At the r²SCAN+rVV10 level, ordered AlSb0.5As0.5 (space group P-4m2, #115) shows a ΔEf of -0.39 eV/atom.

According to OFR2, NiPd3Sb4 (space group P2/m) has a ΔEf of -0.38 eV/atom.

At the r²SCAN level, Ge15 Ni16 Te1 (space group Amm2, #38) shows a ΔEf of -0.23 eV/atom.

According to HSE06, Be2 Cu1 Ga1 S4 (space group I-4, #82) has a ΔEf of -0.95 eV/atom.

According to r²SCAN, Ge1 Ni1 Th1 (space group P63/mmc, #194) has a ΔEf of -0.81 eV/atom.

According to r²SCAN, O7 Sc2 Ti2 (space group Fd-3m, #227) has a ΔEf of -3.48 eV/atom.

According to r²SCAN+rVV10, Y2Bi4O8Te (space group Cmmm) has a ΔEf of -2.10 eV/atom.

According to PBEsol, B4 Hf1 Si1 Ta2 (space group P-6m2, #187) has a ΔEf of -0.81 eV/atom.

At the r²SCAN level, Na1 Nb12 O33 Ta1 (space group Pmmm, #47) shows a ΔEf of -2.86 eV/atom.

At the r²SCAN level, Mo1 O5 Zr1 (space group C2/c, #15) shows a ΔEf of -2.71 eV/atom.

At the r²SCAN+U level, La2 Li1 O16 Sr6 V3 (space group Cm, #8) shows a ΔEf of -3.10 eV/atom.

According to r²SCAN+U+rVV10, Ag2MnTeO6 (space group P-31c) has a ΔEf of -1.11 eV/atom.

According to r²SCAN, Ga33 O47 (space group Pm, #6) has a ΔEf of -2.02 eV/atom.

According to PBEsol, B4 Ni3 (space group Immm, #71) has a ΔEf of -0.10 eV/atom.

According to PBEsol, FeB-type YPt has a ΔEf of -1.23 eV/atom. Measurements on YPt (Pnma) find a formation enthalpy of -208 kJ/mol (powder, direct synthesis calorimetry at 1473 K).

According to r²SCAN, Cd1 Hg5 Li12 O24 Si6 (space group Pm, #6) has a ΔEf of -2.18 eV/atom.